Compound	Symmetry	Case	Method	Remark	Result	lab value
MgZnSn2O6	R3	-	PBE+D3(BJ)	-	orientationally averaged effective hole mass (harmonic average) 2.104 mₑ	-
FePS3	C2/m, monoclinic	-	optB88-vdW	not the ground state	max. atomic spin moment m_s 3.270 μ_B	ordered moment = 4.52 μB (monoclinic layered, single crystal, for Fe, 2 K, single-crystal neutron diffraction)
HgZn2SeTe2	P3m1, trigonal	-	PET-OMat-S (machine-learned potential)	without LO-TO splitting	highest optical phonon frequency at Γ 200 1/cm	-
NaI	Fm-3m, cubic	-	RPBE	-	calculated E_gap 3.6 eV	band gap = 5.9 eV (rock salt, mostly low-temperature values)
PdNiSi2	Pmn21, orthorhombic	-	SevenNet-0 (machine-learned potential)	doubtful: it relaxed to a cell whose proportions differ from the given one's by over 8%	lowest optical phonon frequency at Γ (imaginary shown as negative) 82.92 1/cm	-
spinel Na2WO4	-	-	PBE	-	a-axis length 9.232 Å; density ρ 4.961 g/cc; mean nearest-neighbor separation 1.977 Å	a = 9.122 Å (cubic spinel, ceramic, 300 K, powder XRD)
Sn2SiC	R3m, rhombohedral	6 GPa	rVV10	-	mean atomic volume 20 Å3/atom	-
Ti2CuAl	Pmmm, orthorhombic	-	PBE	-	distance from Ti to its farthest first-shell neighbor 2.909 Å	-
zinc-blende HfC	F-43m, cubic	-	PBE	-	ΔE_f -0.3 eV per atom	HfC (Fm-3m): formation enthalpy = -54.2 kcal/mol, or -1.18 eV/atom (298 K)
Ge4S4SeTe3	R3m, rhombohedral	-	PBEsol	-	ΔE_f -0.1 eV per atom	-
CaSrRu2O6	Amm2, orthorhombic	-	PBEsol	-	mean atomic volume 11 Å3/atom	-
CoRu3Si4	Pm, monoclinic	-	PET-OMat-S (machine-learned potential)	-	ΔE_f -0.5 eV per atom	-
Ba2ZrTiO6	P4mm	+3% biaxial strain in the (110) plane	PBE	-	calculated smallest direct gap 1.969 eV	-
Al2Se3	P-3m1, trigonal	-	PBE+D3(BJ)	-	conduction-band effective mass 0.26 mₑ	-
ScCu2InO4	C2/m, monoclinic	[001] axis strained uniaxially by +3%	PBEsol	doubtful	ε(0) 12	-
TiSSe	R3m	-	PBE+D3(BJ)	-	density ρ 4.516 g/cc; mean nearest-neighbor separation 2.465 Å; a-axis length 3.374 Å; unit-cell edge length c 17.78 Å; average Ti-site bond length (6 nearest neighbors) 2.494 Å	-
CdSbS2Br	C2/m, monoclinic	-	r²SCAN	-	mean atomic volume 25 Å3/atom	volume = 24.56 Å³/atom (293 K, diffraction)
Hf2ZrSiO8	Cm, monoclinic	-	PBE	-	ΔE_f -3.1 eV per atom	-
TiTa2Si6	C222, orthorhombic	-	PW91	-	DOS within ~0.2 eV of E_F 0.246 states/eV per atom	-
Sc2Mn3O8	Cmce, orthorhombic	-	PBE+U	-	mean atomic volume 12 Å3/atom	-
Ba3MgNb2O9	P-3m1, trigonal	7.5 GPa	PBEsol	doubtful	orientationally averaged effective hole mass (harmonic average) 1.188 mₑ	-
HfNiGeSi	Pm	+2.4% biaxial strain in the (001) plane	PBEsol	-	DOS within ~0.2 eV of E_F 0.549 states/eV per atom; mean in-plane stress (negative in compression) 3.631 GPa	-
GeInSbTe4	-	two-dimensional (2D) nanosheet	PBEsol	doubtful	valence band maximum below the vacuum level 5.3 eV	-
Hf5CN4	R-3m	+1.5% biaxial strain in the (0001) plane	MACE-MPA-0 (machine-learned potential)	-	elastic strain energy 7.959 meV/atom; mean in-plane stress (negative in compression) 7.082 GPa	-